Computed values

compound & symmetry & system & functional & remark & result & experiment \\
\hline
hexagonal pentaniobium trisilicide & P6$_{3}$/mcm, #193 & neutral niobium vacancy (VNb) (8-fold site), in the silicon-rich limit, using a cell of 32 atoms & PBE & - & E$_{form}$ 1.32 eV & - \\
rock-salt zirconium(IV) carbide & - & (001) surface plane, 7.1 Å thick & LDA & - & density of states within about 0.2 eV of the Fermi energy 0.190 states/eV per atom & - \\
zinc-blende boron monophosphide & F$\bar{4}$3m, #216 & - & PBEsol & doubtful & static ε$_{r}$ 9.5 & static permittivity 11 \\
B2 nickel monoaluminide & - & - & MEAM (force field) & - & bulk modulus 159 GPa & bulk modulus 166 GPa \\
trigonal Al$_{5}$GaN$_{6}$ & P31m, #157 & neutral nitrogen self-interstitial (N$_{i}$), supercell size: 36 atoms & HSE06@PBE & - & calculated occupied-unoccupied gap 1.756 eV; total magnetic moment per cell 1 μB; max. atomic spin moment m$_{s}$ 0.220 μB & - \\
trigonal HfTa$_{2}$C$_{3}$ & P$\bar{3}$m1, #164 & (10$\bar{1}$0) surface plane, 11.1 Å thick & r2SCAN & - & density of states within about 0.2 eV of the Fermi energy 0.269 states/eV per atom & - \\
Au4SnBi & R3 & - & PBE & - & density of states within about 0.4 eV of the Fermi energy 0.337 states/eV per atom & - \\
Heusler LiPd2Ge & Fm-3m & neutral Pd-on-Ge antisite, 32-atom cell, from the pure elements & PET-OMat-S (machine-learned potential) & - & E$_{form}$ 0.81 eV & - \\
trigonal In$_{2}$GaAsSb$_{2}$ & P3m1, #156 & - & PBEsol & - & average volume per atom 30.5 Å^3/atom & - \\
tetragonal CaPd$_{2}$As$_{2}$ & I4/mmm, #139 & neutral arsenic-on-calcium antisite defect (AsCa), 25-atom cell, chemical potentials of the pure elements & PBEsol & - & E$_{form}$ 3.66 eV & - \\
InGa3S4 & P3m1 & neutral Ga vacancy (site 1 of 3), 32-atom cell, from the pure elements & MACE-MPA-0+D3(BJ) (machine-learned potential) & - & E$_{form}$ 3.03 eV & - \\
orthorhombic CoNiRu & Imm2, #44 & (010) surface plane, 7.1 Å thick & LDA & - & density of states within about 0.2 eV of the Fermi energy 1.772 states/eV per atom & - \\